Calculated properties

[TPSS] Sc2O3 (R-3): theoretical E_gap = 4.42 eV [lab value: Sc2O3 (Ia-3): band gap 6.0 eV (approximate)]
[revM11] rhombohedral CaPb2B6O12 (R-3, rhombohedral), -2.25% biaxial strain in the (0001) plane, other dimensions held: theoretical E_gap = 10.60 eV
[HSE06] monoclinic ordered In0.375Ga0.5Al0.125Sb (Pm, monoclinic): theoretical E_gap = 0.18 eV
[PBEsol0] rhombohedral MgGaInO4 (R3m, rhombohedral), +1.6% biaxial strain in the (0001) plane, other dimensions held: theoretical E_gap = 4.11 eV
[evGW0@r2SCAN] monoclinic HfSn2F8 (C2/m, monoclinic), +1.5% biaxial strain in the (001) plane: theoretical E_gap = 6.83 eV
[HSE06] inverse Heusler CoFe2Si, +1% biaxial strain in the (001) plane: theoretical E_gap = 0.00 eV
[HSE06] tetragonal In9LaCa2 (P4/mmm, tetragonal): theoretical E_gap = 0.00 eV
[OFR2] Sr2PbH8 (C2/m): theoretical E_gap = 1.29 eV
[r2SCANh] C4H20Cl6Ir2O6 (P-1), -0.8% biaxial strain in the (001) plane: theoretical E_gap = 3.39 eV
[HSE12] A15 V3Ge (Pm-3n, cubic), +2.25% shear strain between [001] and [110]: theoretical E_gap = 0.00 eV [lab value: unstrained V3Ge (Pm-3n): band gap 0 eV (a metal, no gap)]
[PBEsol] tetragonal AlLiSe2 (I-42d, tetragonal): theoretical E_gap = 2.91 eV [lab value: AlLiSe2 (Pna21): band gap 3.6 eV (powder, optical band gap)]
[PBEsol+DMFT] tetragonal Ni4Co (I4/mmm, tetragonal): theoretical E_gap = 0.00 eV
[WC] Pb2HgZnSe4 (Pmmm): theoretical E_gap = 0.00 eV
[v2-sregTM] hexagonal GaV2B (P6_3/mmc, hexagonal), on the lattice of V2GaC: theoretical E_gap = 0.00 eV
[PBEsol+DMFT] MnAuNiAl (Pmmm), on the lattice of MnRhNiAl: theoretical E_gap = 0.00 eV
[EV93] monoclinic PtCo2Ti3Si3 (Cm, monoclinic), +3% uniaxial strain along [001], other dimensions held: theoretical E_gap = 0.00 eV
[HSE06] monoclinic Pt4Co2Ni5 (Cm, monoclinic), on the lattice of Ni5Co2Cu4: theoretical E_gap = 0.00 eV
[PBE0] rhombohedral BiCsCl6 (R-3m, rhombohedral), on the lattice of CsSbCl6: theoretical E_gap = 2.52 eV
[r2SCAN] monoclinic AuHf5 (C2/m, monoclinic): theoretical E_gap = 0.00 eV
[HSE06] orthorhombic W3BC3 (Imm2, orthorhombic): theoretical E_gap = 0.00 eV
[HSE06] Ga2Se3 (P61), +0.5% biaxial strain in the (10-10) plane: theoretical E_gap = 1.94 eV [lab value: unstrained Ga2Se3 (phase not stated): band gap 1.9 eV]
[HSE06+D3] triclinic C6H12Cl2HgN4Se3 (P-1, triclinic): theoretical E_gap = 3.27 eV
[r2SCAN] Ag2Si3 (P-3m1): theoretical E_gap = 0.00 eV
[r2SCAN] Zn4Hg3Se3Te4 (R3m): theoretical E_gap = 0.00 eV